Calculated properties

Within HSE06 hybrid DFT, GaZn₂Rh₆Hf₃ (space group Immm, No. 71) (at a pressure of 15 GPa) is found to have an average volume per atom of 14.2 Å³/atom.

Cu₂SrS₂ (space group P3̄m1, No. 164) was studied in HSE06 hybrid DFT, where its calculated energy gap equals 2.17 eV.

lanthanum oxide bromide (LaOBr) (space group P4/nmm, No. 129) (at a pressure of 1.5 GPa) was studied in WC, where its calculated energy gap equals 3.58 eV. When LaOBr (P4/nmm) at ambient pressure is measured, the band gap is 5.35 eV (powder, diffuse reflectance).

Within HSE06 hybrid DFT, Ga₂LiGe (space group P4/mmm, No. 123) is found to have a DOS near E_F (about ±0.2 eV) of 0.291 states/eV per atom.